potassium lanthanum sulfide (R-3m) | HISS | calculated largest energy gap near the Fermi level: 3.894 eV | calculated HOMO-LUMO energy gap ΔE_HL: 3.894 eV; vs measured: KLaS2 (R-3m): band gap = 3.82 eV (doped, band edge in photoluminescence excitation)
LiBaAs (P-6m2), Y substituting for Ba, 1 in 8 | DD-RSH-CAM | calculated largest energy gap near the Fermi level: 0.607 eV | calculated HOMO-LUMO energy gap ΔE_HL: 0.358 eV | total spin moment per cell: 1 μ_B | largest atomic spin magnetic moment: 0.036 μ_B
Ga7PAs2Sb4 (Imm2) | HSE03 | calculated largest energy gap near the Fermi level: 0.650 eV | calculated HOMO-LUMO energy gap ΔE_HL: 0.650 eV
LiFeO3 (R-3), Co replacing Fe, 1 in 8 | HSE06 | calculated largest energy gap near the Fermi level: 2.073 eV | calculated HOMO-LUMO energy gap ΔE_HL: 2.073 eV | total spin moment per cell: 1 μ_B | largest atomic spin magnetic moment: 2.766 μ_B